Calculated properties

At the WC level, the (100) surface of NaIBr3 [P-1] (11.1 Å film) (remark: doubtful: it includes the strain energy of another functional's geometry) shows a γ_surf of 0.14 J/m^2. According to DFT-PBEsol, a vanadium substitutional on Cr in Cr1 Fe1 La1 P2 [I-4m2, No. 119] (1 of 5 replaced) has a density of states within about 0.4 eV of the Fermi energy of 0.794 states/eV per atom, a spin polarization near the Fermi level of -9.18 %, a net spin magnetization integrated over the cell of 12.08 Bohr magnetons and a highest spin moment of any atom of 1.445 Bohr magnetons. At the DFT-r2SCAN level, Nb1 O4 Rh1 [P2/c, No. 13] shows a heat of formation of -2.05 eV/atom. According to DFT-PBEsol, the (100) surface of SrAg5Se4 [Immm] (8.4 Å film) has a γ_surf of 0.45 J/m^2. At the DFT-PBEsol level, the (010) surface of Cl3 Li2 Tl1 [Immm, No. 71] (12.8 Å thin film) shows a γ_surf of 0.15 J/m^2. At the DFT (LDA) level, a 2D slab of Pt1 Se6 Sn2 [R-3, No. 148] (2-layer-thick film) shows an effective mass of electrons of 0.81 m0. According to DFT-r2SCAN, the (10-10) surface of Ga1 Ni1 Pt1 Sc1 [P63mc, No. 186] (14.4 Å thin film) has a γ_surf of 2.01 J/m^2. According to r2SCAN+D3(BJ), a Cr substitutional on Mo (Cr_Mo) (site 1 of 2) in Mo2 S7 Se1 V2 [P3m1, No. 156] (1 of 6 replaced) (remark: doubtful: it includes the strain energy of another functional's geometry) has an energy of substitution of 1.16 eV. At the r2SCAN+rVV10 level, a N substitutional on O (NO) (site 2 of 4) in Ba2 Mn1 O3 [C2/c, No. 15] (1 of 12 replaced) (remark: not the ground state) shows a net spin magnetization integrated over the cell of 19 Bohr magnetons and a highest spin moment of any atom of 3.980 Bohr magnetons. According to DFT-HSE06, Hg1 S3 Zn2 [P21, No. 4] has a computed Eg^dir of 1.834 eV. According to BEEF-vdW, the (110) surface of Pt3 Ru4 [I4/mmm, No. 139] (9.5 Å thin film) has a density of states within about 0.2 eV of the Fermi energy of 1.154 states/eV per atom. At the mBEEF level, the (110) surface of Au4 Ni1 [I4/m, No. 87] (4.5 Å thin film) (remark: doubtful: the average over energy may be far from the value at the Fermi level itself, and can even change the other way) shows a density of states within about 0.2 eV of the Fermi energy of 0.670 states/eV per atom. According to DFT (LDA), Mo1 O6 W1 [Pm, No. 6] has a harmonic average of the effective mass of holes over crystal directions of 1.723 m0. According to HISS, a (100) thin film of Au1 Ta1 W1 (~8 Å thick, outermost Au replaced by Ag) has a computed band-gap energy of 0.00 eV. At the vdW-DF-C09 level, a neutral vacant S site (VS) (4-fold site) in Hf1 S4 Sc2 [Cmmm, No. 65] (28 atoms per supercell, pure elements as reference) (remark: doubtful: it includes the strain energy of another functional's geometry) shows an E_f of 4.80 eV. According to DFT-HSE06, a neutral Si-on-Mo antisite (14-fold site) in Mo3Si4 [I4/mmm] (35-atom cell, Si-rich) (remark: doubtful: it includes the strain energy of another functional's geometry) has an E_f of 1.43 eV. At the PET-OMAD-S (machine-learned potential) level, Ag1 As2 Na5 S8 [Pm, No. 6] shows a volume of 25.4 Å^3/atom. According to DFT (LDA), Sr2SnSb2 [P4/mbm] (remark: doubtful: it includes the strain energy of another functional's geometry) has a heat of formation of -0.76 eV/atom. According to TM, a S substitutional on C (SC) (site 1 of 2) in 4H-SiC (1 of 16 replaced) has an energy of substitution of 2.46 eV. According to DFT-r2SCAN, a Ni substitutional on Nb (NiNb) in K1 Nb1 O3 [P4mm, No. 99] (with 25% nickel) has a computed width of the largest electronic gap close to EF of 1.263 eV and a computed highest occupied to lowest unoccupied eigenvalue gap of 0.000 eV. At the DFT-PBEsol level, Ag2 Al1 Se4 Sr1 [I222, No. 23] shows a density of states within about 0.4 eV of the Fermi energy of 0.283 states/eV per atom. According to r2SCAN+D4, the (010) surface of ZnInNO [Pmc21] (17.4 Å film) has a γ_surf of 1.90 J/m^2. According to DFT-HSE06, a Rh substitutional on As (RhAs) in luzonite Cu3AsS4 (1 of 4 replaced) (remark: doubtful: it includes the strain energy of another functional's geometry) has an energy of substitution of 0.35 eV. According to DFT-PBEsol, the (010) surface of Bi2InO4F [C2/m] (6.8 Å film) has an E_vac − E_CBM of 4.04 eV. At the r2SCAN+D3(BJ) level, a neutral vacant S site (VS) in S2 Sc3 [R-3m, No. 166] (simulation box of 35 atoms) shows a density of states within about 0.4 eV of the Fermi energy of 0.767 states/eV per atom. According to DFT-HSE06, the (010) surface of Cd5 S1 Te4 [Cm, No. 8] (6.8 Å thin film) has an E_vac − E_CBM of 3.55 eV. According to DFT-PBEsol, Co substituting for Zn in Hf4ZnGaN2 [P-6m2] (1 in 4) (remark: doubtful) has an energy of substitution of 0.90 eV. At the DFT-r2SCAN level, the (010) surface of Fe2 Nb2 O7 [C2/m, No. 12] (8.1 Å thin film) shows a γ_surf of 0.53 J/m^2. Experimentally, Bi1.5In0.5Se3 (alloy, R-3m) has a band gap of 0.6 eV (film, optical). According to N12, the (010) surface of Bi3 In1 Se6 [P21/m, No. 11] (4.1 Å thin film) has a computed band-gap energy of 1.24 eV. According to DFT-HSE06, a Ge substitutional on In (GeIn) in Ag1 Hf1 In1 S4 [Imma, No. 74] (1 of 4 replaced) (remark: doubtful: it includes the strain energy of another functional's geometry) has an energy of substitution of 1.63 eV. According to r2SCAN+D3(BJ), a P substitutional on S (PS) (site 3 of 6) in Bi3 In1 S6 [Cm, No. 8] (1 of 18 replaced) has an a of 6.847 Å, a unit cell dimension b of 3.942 Å, a c of 18.64 Å, a mean dopant-site bond length (CN = 3) of 2.702 Å and a volumetric strain based on volume per atom of -0.740 %. At the DFT-r2SCAN level, the (100) surface of Al2 Au2 Sr1 [I4/mmm, No. 139] (8.6 Å thin film) shows a γ_surf of 1.08 J/m^2.